At the hybrid DFT (HSE06) level, AuBr$_2$Cl$_2$K$_2$ (space group Cmmm) shows a volume of 32.8 Å³ per atom. According to AM05, cubic indium nitride (-1.6% equibiaxial strain in (001)) has a volume of 15.8 Å³ per atom. Measurements on unstrained InN (P63mc) find a volume of 15.39 Å³/atom (diffraction).